DFT results

RbLi5Bi2 (P3m1)
functional: optB88-vdW
K$_0$: 18 GPa

nitrogen (No. 71), under an applied pressure of 3 GPa
functional: HSE06+D3(BJ)
calculated min. direct gap: 9.101 eV
measured: N2 (Pa-3): optical gap 8.5 eV (film, 6 K, VUV absorption)

Zn$_5$Se$_4$Te (No. 119)
functional: r²SCAN
remark: without LO-TO splitting
top zone-centre optical mode: 234 cm-1

Ru$_2$RhAl (No. 10)
functional: GGA-PBEsol
density of states within about 0.2 eV of the Fermi energy: 1.060 states/eV per atom
average Fermi velocity: 3.379 10⁵ m/s
VRH shear modulus G: 107.8 GPa
Hill-averaged Young's modulus: 284.7 GPa
intraband plasma frequency ω$_p$ (isotropic average): 6.086 eV
direction-averaged ρλ: 6.477 10⁻¹⁶ Ω m²